formula & space group & system & theory & remark & result & measured \\
\hline
YAg & Pm-3m & - & r²SCAN & - & electrons' mean free path at 300 K 7.429 nm & - \\
C40 tantalum digermanide & - & under 10 GPa & rVV10 & - & volume 15.8 Å³ per atom & TaGe2 (P6222) at ambient pressure: volume 15.79 Å³/atom (diffraction) \\
monoclinic Zn$_2$Mg$_4$S$_4$TeSe & Cm, monoclinic & [001]–[010] shear strain: +4.5% & PET-OMat-S (machine-learned potential) & - & energy relative to the unstrained cell 2.628 meV/atom; shear stress 0.774 GPa & - \\
cubic Y$_3$ScO (yttrium scandium oxide) & Pm$\bar{3}$m, cubic & - & PET-OMAD-S (machine-learned potential) & without LO-TO splitting & highest zone-center phonon frequency 357 cm⁻¹ & - \\
rhombohedral Sc$_2$MoGa$_3$ intermetallic & R$\bar{3}$m, rhombohedral & - & PET-OMAD-S (machine-learned potential) & - & volume 17.1 Å³ per atom & - \\
hexagonal AgF$_2$H & P6$_3$/mmc, hexagonal & [1$\bar{1}$00]–[0001] shear strain: +1.5% & r²SCAN+D3(BJ) & - & energy relative to the unstrained cell 0.010 meV/atom; shear stress 0.018 GPa & - \\
Cs2PdSe2 & Immm & - & HSE06 & - & formation energy -1.04 eV per atom & - \\
triclinic ordered Ag$_2$ZnSn$_{0.5}$Ge$_{0.5}$S$_4$ & P1, triclinic & - & LDA & - & hole mass (harmonic mean over directions) 0.330 m_e & - \\
monoclinic ordered Sc$_{0.5}$In$_{0.5}$WN$_3$ & Pm, monoclinic & (100) plane strained biaxially by -1% & HSE06 & - & theoretical smallest direct gap 2.602 eV; energy relative to the unstrained cell 2.046 meV/atom; mean in-plane stress, positive in tension -2.331 GPa & - \\
tetragonal ordered ZnS$_{0.4}$Te$_{0.6}$ & I$\bar{4}$m2, tetragonal & - & WC & - & formation energy -0.48 eV per atom & - \\
cubic IrAg$_7$ intermetallic & Fm$\bar{3}$m, cubic & - & r²SCAN & without LO-TO splitting & highest zone-center phonon frequency 184 cm⁻¹ & - \\
monoclinic I$_4$BrCl & C2, monoclinic & - & rVV10 & - & formation energy -0.51 eV per atom & - \\
rhombohedral ordered Mg$_{0.2}$Hg$_{0.4}$Zn$_{0.4}$Te & R3m, rhombohedral & - & PBEsol & - & shear modulus (Hill average) 15.90 GPa; Young's modulus (Hill average) 42.46 GPa; elastic constant C11 67.24 GPa; elastic constant C12 30.92 GPa; elastic constant C13 28.63 GPa & - \\
rhombohedral lanthanum zinc titanate (La$_2$ZnTiO$_6$) & R$\bar{3}$, rhombohedral & - & PBEsol & - & volume 12.1 Å³ per atom & La2ZnTiO6 (P21/c): volume 12.33 Å³/atom (diffraction) \\
tetragonal ordered Hg$_{0.5}$Mg$_{0.5}$Se$_{0.75}$Te$_{0.25}$ & P$\bar{4}$m2, tetragonal & (100) plane strained biaxially by +1.6% & LDA & doubtful: differences from other cells or methods may come from unequal k-meshes, smearings or other settings; without LO-TO splitting & highest zone-center phonon frequency 290 cm⁻¹ & - \\
monoclinic GdGeO & C2/m, monoclinic & - & r²SCAN & - & hole mass (harmonic mean over directions) 0.790 m_e; shear modulus (Hill average) 64.99 GPa; Young's modulus (Hill average) 161.1 GPa; highest zone-centre vibration of the computed cell 483.0 cm⁻¹; largest spin moment on one atom 6.913 μB; Poisson's ratio (Hill average) 0.239 & - \\
rhombohedral CsLi$_2$ScBr$_6$ (cesium lithium scandium bromide) & R$\bar{3}$, rhombohedral & - & r²SCAN+D3(BJ) & doubtful & mean electron effective mass 3.35 electron masses & - \\
rhombohedral strontium hexafluoroplumbate (SrPbF$_6$) & R$\bar{3}$m, rhombohedral & - & PBEsol+U & - & static dielectric constant 26.2 & - \\
pyrite-type platinum diantimonide & Pa$\bar{3}$, cubic & (001)-plane biaxial strain: -2.25%, cell clamped out of plane & r²SCAN & - & mean distance to the nearest neighbour 2.649 Å; shortest distance from Sb to its first shell of neighbours 2.649 Å; longest distance from Sb to its first shell of neighbours 2.772 Å & - \\
tetragonal Pd$_5$SbGe & P4/mmm, tetragonal & - & MACE-MPA-0 (machine-learned potential) & - & lowest optical phonon at the zone centre (negative if imaginary) 70.06 cm⁻¹ & - \\
monoclinic ordered Hf$_{0.5}$Zr$_{0.5}$Se$_{1.25}$Te$_{0.75}$ & Pm, monoclinic & - & optPBE-vdW & - & formation energy -1.19 eV per atom & - \\
rhombohedral tin(IV) selenide (SnSe$_2$) & R$\bar{3}$m, rhombohedral & - & PET-OMat-S (machine-learned potential) & doubtful: it includes the strain energy of another functional's geometry & energy relative to the octahedral (1T) structure -4.07 meV/atom & - \\
hexagonal VNiC (vanadium nickel carbide) & P$\bar{6}$2m, hexagonal & using the TiNiC cell parameters & r²SCAN+rVV10 & - & density of states within about 0.2 eV of the Fermi level 0.583 states/eV per atom; spin polarisation near the Fermi level 39.25 %; largest spin moment on one atom 0.534 μB & - \\
triclinic LuO$_2$ (lutetium oxide) & P$\bar{1}$, triclinic & using the LaO$_2$ cell parameters & r²SCAN & doubtful: a control may not isolate what it is meant to, or may not be quite as described & lowest optical phonon at the zone centre (negative if imaginary) -95.93 cm⁻¹ & - \\
tetragonal NbVMo$_2$ intermetallic & P4/mmm, tetragonal & - & mBEEF & - & density of states within about 0.2 eV of the Fermi level 0.650 states/eV per atom; mean Fermi velocity 6.956 10⁵ m/s & - \\
rhombohedral NbMo$_4$ intermetallic & R$\bar{3}$m, rhombohedral & - & r²SCAN & - & density 9.871 g/cm³; mean distance to the nearest neighbour 2.735 Å; lattice constant a 4.492 Å; lattice constant c 13.77 Å; mean distance from the Nb site to its 8 nearest neighbours 2.762 Å & - \\
cubic TiPtSi (titanium platinum silicide) & F$\bar{4}$3m, cubic & - & PET-OMAD-S (machine-learned potential) & - & volume 16.6 Å³ per atom & - \\
ZrTi2Ru3 & P4/mmm & - & PBEsol & - & elastic constant C33 393.9 GPa; elastic constant C44 79.08 GPa; Drude plasma energy (mean over directions) 4.651 eV; Drude plasma energy (in the basal plane) 4.775 eV; Drude plasma energy (along c) 4.391 eV; resistivity times mean free path, ρλ (mean over directions) 15.73 10⁻¹⁶ Ω m² & - \\
triclinic ordered Ba$_{0.5}$Sr$_{0.5}$Al$_2$O$_4$ & P1, triclinic & - & r²SCAN & - & bulk modulus 85 GPa & - \\
TiTaP & Pmmn & - & PBEsol & - & density 9.364 g/cm³; mean distance to the nearest neighbour 2.509 Å; lattice constant a 3.413 Å; lattice constant b 3.969 Å; lattice constant c 6.802 Å; mean distance from the Ta site to its 8 nearest neighbours 2.636 Å & - \\
LiBC4As4 & P-43m & - & HSE06 & - & theoretical smallest direct gap 3.656 eV; hole mass (harmonic mean over directions) 2.227 m_e & - \\
rhombohedral Ta$_2$V$_3$Nb intermetallic & R$\bar{3}$m, rhombohedral & - & PBEsol & - & lowest optical phonon at the zone centre (negative if imaginary) 142.2 cm⁻¹; resistivity from phonons at 300 K (in the basal plane) 62.90 μΩ cm; resistivity from phonons at 300 K (along c) 45.63 μΩ cm; electron-phonon coupling constant λ 0.590; electrons' mean free path at 300 K 2.251 nm & - \\